[vdW-DF-cx] cerium hexaboride (space group Pm-3m, no. 221): net magnetic moment = 0.11 μB per atom
[DFT-PBE] Na7Co2O6 (space group C2/c) (remark: in its own antiferromagnetic order): net magnetic moment = 0.00 μB per atom
[B3LYP] Rh2FeSn (space group I4/mmm): net magnetic moment = 1.06 μB per atom [observed: saturation moment per atom 0.925 μB]
[revPBE] MgFe2O4 (space group Imma): net magnetic moment = 0.00 μB per atom [observed: MgFe2O4 (spinel, Fd-3m): saturation moment per atom 0.157 μB]
[PBE0] MnP-type IrSi (space group Pnma): net magnetic moment = 0.00 μB per atom
[rVV10] tetragonal Fe2B (space group I4/mcm): net magnetic moment = 1.17 μB per atom [observed: saturation moment per atom 1.27 μB (extrapolated to 0 K)]
[DFT-PBE] cubic Laves phase GdFe2: net magnetic moment = 1.22 μB per atom [observed: saturation moment per atom 1.309 μB (polycrystal, 5 K, SQUID magnetometry)]
[optB88-vdW] tetragonal cerium dicarbide: net magnetic moment = 0.00 μB per atom
[DFT-HSE06] antiperovskite MgNi3C: net magnetic moment = 0.16 μB per atom
[optB88-vdW] CdI2-type vanadium(II) chloride (remark: in its own antiferromagnetic order): net magnetic moment = 0.00 μB per atom
[PBE+D3] HoRh (space group Pm-3m, no. 221) (remark: 4f moments left out): net magnetic moment = 0.00 μB per atom
[r2SCAN+rVV10] Co2TiGa (space group Fm-3m) (remark: in its own antiferromagnetic order): net magnetic moment = 0.00 μB per atom [observed: saturation moment per atom 0.188 μB (L2_1)]